{"compound": "CaB4O7", "space_group": "P21/c", "method": "DFT (r2SCAN)", "unit-cell edge length b [Å]": 9.876, "cell parameter along the c axis [Å]": 14.391, "unit cell parameter beta [deg]": 121.35}
{"compound": "FeB-type lanthanum monosilicide", "method": "DFT (r2SCAN)", "unit-cell edge length b [Å]": 4.025, "cell parameter along the c axis [Å]": 6.078, "experiment": "a = 8.392, b = 3.999, c = 6.062 Å (X-ray diffraction, on the paper's own axes)"}
{"compound": "RbY(TeO3)2", "space_group": "Pnma", "method": "DFT (r2SCAN)", "unit-cell edge length b [Å]": 6.054, "cell parameter along the c axis [Å]": 8.685, "experiment": "a = 13.728, b = 6.041, c = 8.632 Å (298 K, diffraction, on the paper's own axes)"}
{"compound": "Ag5SbS4", "space_group": "Cmc21", "method": "DFT (r2SCAN)", "unit-cell edge length b [Å]": 12.395, "cell parameter along the c axis [Å]": 8.790, "experiment": "a = 7.84, b = 12.47, c = 8.54 Å (diffraction, on the paper's own axes)"}
{"compound": "monoclinic gallium sesquiselenide", "method": "DFT (r2SCAN)", "unit-cell edge length b [Å]": 11.823, "cell parameter along the c axis [Å]": 6.692, "unit cell parameter beta [deg]": 108.58, "experiment": "a = 6.661, b = 11.652, c = 6.649 Å (X-ray powder diffraction, on the paper's own axes)"}
{"compound": "NaSb", "space_group": "P21/c", "method": "DFT (PBE)", "unit-cell edge length b [Å]": 6.413, "cell parameter along the c axis [Å]": 12.562, "unit cell parameter beta [deg]": 117.38, "experiment": "a = 6.8, b = 6.34, c = 12.48 Å (experimental cell quoted from Crystal Structures 1, on the paper's own axes)"}
{"compound": "monoclinic tungsten(IV) oxide", "method": "DFT (PBE)", "unit-cell edge length b [Å]": 4.937, "cell parameter along the c axis [Å]": 5.709, "unit cell parameter beta [deg]": 120.80, "experiment": "a = 5.557, b = 4.899 Å (single crystal, 104 K, synchrotron single-crystal X-ray diffraction, on the paper's own axes)"}
{"compound": "MgFe2O4 (magnesium ferrite)", "space_group": "Imma", "method": "DFT (PBEsol)", "unit-cell edge length b [Å]": 5.953, "cell parameter along the c axis [Å]": 8.200}